Computed values

Formula  Space group  System  experiment  Functional  Remark  Result
AlGa3Te6  P1  -  -  rSCAN  -  conduction-band effective mass 0.23 mₑ
BaO  P63mc  in the unit cell of PbO  unstrained BaO (NaCl type, Fm-3m): smallest direct gap 3.98 eV (single crystal, 2 K, direct gap at X point)  HSE06  -  theoretical E_g (direct) 4.414 eV
GdGa3O6  R3  ε_[0001] = -1.2%, uniaxial  -  RS-DDH  -  maximum atom-resolved spin moment 6.842 Bohr magnetons
Bi2O2Se  I4/mmm  +1.2% shear strain between [100] and [001]  unstrained Bi2O2Se (I4/mmm): thermal conductivity 1 W/(m K) (polycrystal, 295 K, measured total); unstrained Bi2O2Se (I4/mmm): thermal conductivity 1.74 W/(m K) (single crystal, in the basal plane, 300 K, frequency-domain thermoreflectance), thermal conductivity 0.92 W/(m K) (single crystal, along c, 300 K, frequency-domain thermoreflectance)  r2SCAN  -  lowest zone-center optical phonon frequency (negative if imaginary) 21.27 cm-1; lattice thermal conductivity at 300 K, averaged over x, y and z 1.718 W/(m·K); lattice thermal conductivity κ_⊥ (normal to c) at 300 K 2.087 W/(m·K); lattice thermal conductivity κ_L along c at 300 K 0.978 W/(m·K); average κ_L at 300 K (isotopically pure) 1.723 W/(m·K)
Zr3Rh2In3  P-62m  -  -  PBEsol  -  C33 182.2 GPa; C44 70.98 GPa; Poisson's ratio (Voigt–Reuss–Hill average) 0.297; speed of sound (longitudinal, polycrystalline) 4.931 km/s; aggregate shear-wave velocity V_S 2.649 km/s; Θ_D (elastic) 327.0 K
Pt3Pd2Cu  P-3m1  -  -  PBEsol  without LO-TO splitting  highest-frequency Γ mode without LO–TO splitting 249 cm-1
TiCoAl2  P4/mmm  -  -  r2SCAN  -  electrical resistivity at 300 K 14.8 μΩ cm
Ag5InF8  C2/m  -  -  PET-MAD-S 1.6 (machine-learned potential)  -  G_VRH 7.00 GPa; isotropic Young's modulus in the Voigt–Reuss–Hill (VRH) scheme 20.06 GPa; Poisson's ratio (Voigt–Reuss–Hill average) 0.434; speed of sound (longitudinal, polycrystalline) 3.122 km/s; aggregate shear-wave velocity V_S 1.067 km/s; Θ_D (elastic) 144.7 K